compound  symmetry  functional  bulk modulus [GPa]  experimental value
tetragonal MgTiRh intermetallic  P4/nmm, tetragonal  r2SCAN meta-GGA  99  -
Sr2Mg3Pt2  C2/m  r2SCAN meta-GGA  50  -
CuInS2  Pnma  r2SCAN meta-GGA  77  CuInS2 (chalcopyrite, I-42d): bulk modulus 71.1 GPa
Hf  Cmcm  r2SCAN meta-GGA  108  Hf (P63/mmc): bulk modulus 111 GPa (298 K, compressibility)
tetragonal calcium gallium telluride CaGa2Te4  I422, tetragonal  r2SCAN+rVV10  32  -
monoclinic C4H6Cl4Cu4N4  P21/c, monoclinic  r2SCAN+rVV10  33  -
YPdAl4  Cmcm  r2SCAN meta-GGA  98  -
YMgRh  Pnma  r2SCAN meta-GGA  86  -
X2-Lu2SiO5  C2/c  r2SCAN meta-GGA  110  bulk modulus 113 GPa (polycrystal, 295 K, impulse excitation)
Mn2ZnGa  P4/mmm  r2SCAN meta-GGA  90  -
BaCuIn4  Cmcm  r2SCAN meta-GGA  46  -
orthorhombic Pb2(CO3)F2  Pbcn, orthorhombic  r2SCAN meta-GGA  56  -